Computed values

formula  symmetry  case  lab value  method  remark  static k value
tetragonal Ag2RbPS4  I-42m  -  -  GGA-PBEsol  -  10
orthorhombic Al5As2Sb3  Imm2  -  -  GGA-PBEsol  doubtful  13
rhombohedral SbInF6  R-3  -  -  GGA-PBEsol  -  9
15R-ZnS  R3m  (0001) plane strained biaxially by +1.6%, remaining dimensions unchanged  unstrained ZnS (β, F-43m): static permittivity = 8.3  GGA-PBEsol  -  9
cubic Sr2RuH6  Fm-3m  (001) plane strained biaxially by +2%  -  r2SCAN meta-GGA  -  10
tetragonal Al2PAs  P-4m2  P = 4 GPa  -  GGA-PBEsol  doubtful  11
trigonal Na2SnF6  P-31m  keeping the Na2TiF6 lattice  -  r2SCAN meta-GGA  -  5
K2HOCl  P21/m  -  -  GGA-PBEsol  -  7
M-type LuTaO4  -  (001) plane strained biaxially by -0.8%  unstrained LuTaO4 (M'-type fergusonite, P2/a, P2/c): static permittivity = 16.2 (ceramic, 300 K, infrared reflectivity fit)  GGA-PBEsol  -  20
rhombohedral ZnIn2TiO6  R3  -3% uniaxial strain parallel to [0001]  -  GGA-PBEsol  -  21
tetragonal RbZn2AlS4  I-42m  -  -  GGA-PBEsol  -  10
trigonal RbInSbH  P3m1  keeping the RbGaSbH lattice  -  GGA-PBEsol  doubtful  11
tetragonal SrTaNO2  P4mm  -  SrTaNO2 (alloy, I4/mcm): static permittivity = 80 (film, capacitance)  GGA-PBEsol  doubtful  52
trigonal CsInTe  P3m1  -  -  GGA-PBEsol  doubtful  12
triclinic OsSi4P4  P1  -1.5% uniaxial strain parallel to [010]  -  r2SCAN meta-GGA  -  16
CdHg2S2Se  C2  -  -  r2SCAN meta-GGA  -  14
pyrite PtN2  -  -1.5% uniaxial strain parallel to [001]  -  GGA-PBEsol  -  19
tetragonal Al5P2AsN2  I-4m2  P = 6 GPa  -  r2SCAN+D4  -  11
cubic Lu2Pb2O7  Fd-3m  -  -  r2SCAN meta-GGA  -  22
rhombohedral BaNiF6  R-3m  -1% uniaxial strain parallel to [1-100]  -  r2SCAN meta-GGA  -  8
2H-ScCuO2  P63/mmc  -3% uniaxial strain parallel to [1-100]  -  r2SCAN+D3(BJ)-ATM  -  12
rhombohedral LaAlO3  -  -  static permittivity = 26.4 (perovskite, single crystal, capacitance)  GGA-PBEsol  -  27
M-fergusonite LuNbO4  -  -  static permittivity = 17.4 (ceramic, microwave frequency (GHz))  GGA-PBEsol  -  21
trigonal BaCa2As2  P-3m1  keeping the BaCa2P2 lattice  -  GGA-PBEsol  doubtful  15
tetragonal Li2BaHfO4  I-42m  -  -  PBEsol+U  -  11
monoclinic CdZn2SSe2  Cm  -  -  r2SCAN meta-GGA  -  10
tetragonal Cs2AsCl5  I4mm  keeping the Fr2AsCl5 lattice  -  GGA-PBEsol  -  8
cubic CdAgRhH6  F-43m  -  -  GGA-PBEsol  -  30
SrCuTeF  P4/nmm  +1.2% uniaxial strain along [100]  -  r2SCAN meta-GGA  -  13
rhombohedral InGaZnO4  R3m  -  -  r2SCAN meta-GGA  -  11
rhombohedral MgSc2HfO6  R-3  -  -  r2SCAN meta-GGA  -  16
GaB3N4  P-43m  -  -  GGA-PBEsol  -  9